[r2SCANh] monoclinic Na2LiScO2(N3)2 (C2/m): computed direct gap Eg^dir = 4.79 eV, crystal density = 2.60 g/cm³, energy relative to the most stable decomposition products = 69 meV/atom
[r2SCAN] NaY(CO3)2 (I222): crystal density = 2.39 g/cm³, E_coh per atom = 5.99 eV/atom
[HSE06] monoclinic K6LaSb3 (C2/m): computed direct gap Eg^dir = 1.51 eV
[PBE] orthorhombic CdAuI3 (Fddd): mean atomic volume = 111.7 Å3/atom
[r2SCAN] hexagonal BaRu2Ge2 (P6_222): computed band-gap energy = 0.00 eV
[r2SCAN] La2ThO4Cl2 (I4/mmm): bulk modulus B0 = 92 GPa
[r2SCAN] monoclinic LiAsO2 (P2_1/c): formation energy from the elements = -1.71 eV/atom
[r2SCAN] tetragonal TbNbO4 (I4_1/amd): crystal density = 5.95 g/cm³, energy relative to the most stable decomposition products = 119 meV/atom
[r2SCAN] rhombohedral TiW5C6 (R-3m): crystal density = 13.93 g/cm³, E_coh per atom = 7.79 eV/atom, total density of states (TDOS) at EF = 0.17 per eV per atom
[PBE] monoclinic IrGeBi3Br2 (Cm): mean atomic volume = 34.4 Å3/atom
[r2SCAN+U] Cs2SrCeI6 (C2/m): crystal density = 4.06 g/cm³, energy relative to the most stable decomposition products = 59 meV/atom, total density of states (TDOS) at EF = 0.84 per eV per atom
[r2SCAN+U] monoclinic Ba4Mo2O7 (C2/m): crystal density = 6.36 g/cm³, energy relative to the most stable decomposition products = 48 meV/atom, total density of states (TDOS) at EF = 0.09 per eV per atom
[r2SCAN] tetragonal U3Fe5Ge2 (P4/mmm): largest atomic magnetic moment = 2.88 Bohr magnetons, magnetization = 1.12 T, Fermi-level spin polarization magnitude = 5 %
[r2SCAN] Rb3Ag3F13 (P1), metal: Li: onset voltage of reduction relative to lithium = 6.11 V, gravimetric lithium storage capacity in the initial reduction step = 31 mAh/g
[r2SCAN+U with independent particles and r2SCAN+U's gap] tetragonal Sr5Mn5O13 (P4/m), gap: own, wavelength: 589, thickness: 500: polarization anisotropy of the absorption onset = 0.50 eV, absorption coefficient at 589 nm = 12.54 per μm, photovoltaic efficiency limit for an absorber thickness of 500 nm = 30.4 %, high-frequency dielectric constant ε∞ in the independent-particle approximation = 7.78
[r2SCAN] 3R-NbS2: mean atomic volume = 20.7 Å3/atom
[r2SCAN] rhombohedral LuSn2NbO6 (R-3): crystal density = 7.08 g/cm³, E_coh per atom = 5.83 eV/atom
[r2SCAN] Zr2Co (I4/mcm): bulk modulus B0 = 109 GPa [observed: bulk modulus = 100 GPa (tetragonal CuAl2-type, 303 K, high-pressure synchrotron XRD)]
[r2SCAN+rVV10] defect chalcopyrite CdIn2Se4 (I-4): crystal density = 5.46 g/cm³, energy relative to the most stable decomposition products = -25 meV/atom, E_coh per atom = 3.20 eV/atom [observed: density = 5.54 g/cm³ (β)]
[PBE] elpasolite Cs2KCuF6: mean atomic volume = 19.1 Å3/atom
[HSE06] triclinic Ag2TeBr4 (P-1): computed direct gap Eg^dir = 1.51 eV
[r2SCAN] trigonal Ba2SeCl2 (P-3m1): mean atomic volume = 34.4 Å3/atom
[r2SCAN] rhombohedral NpCo2 (R3m): mean atomic volume = 14.9 Å3/atom [observed: NpCo2 (Fd-3m): volume = 14.56 Å³/atom (diffraction)]
[r2SCAN] Ba2Pt (R-3m): formation energy from the elements = -0.72 eV/atom
[r2SCAN] RbRuO4 (I41/a): formation energy from the elements = -1.22 eV/atom
[r2SCAN] orthorhombic NbO2 (Immm): crystal density = 5.20 g/cm³, energy relative to the most stable decomposition products = 36 meV/atom, E_coh per atom = 6.79 eV/atom [observed: NbO2 (I41/a): density = 5.9 g/cm³ (X-ray); NbO2 (tetragonal, I41/a): cohesive energy = 6.9272 eV per atom (0 K)]
[r2SCAN] monoclinic Cr2F5 (C2/c): formation energy from the elements = -2.93 eV/atom
[r2SCAN+rVV10] Ba2PbSn2S5 (P-1): mean atomic volume = 27.4 Å3/atom
[r2SCAN] orthorhombic ScIrSi2 (Pnma): magnetic moment per atom = 0.00 μB per atom
[r2SCAN] tetragonal ordered BeSe0.5S0.5 (P-4m2): magnetic moment per atom = 0.00 μB per atom
[r2SCAN+U] monoclinic BeV2F6 (P2_1): mean atomic volume = 11.7 Å3/atom
[r2SCANh] KSc(CO3)2 (P-6): formation energy from the elements = -2.23 eV/atom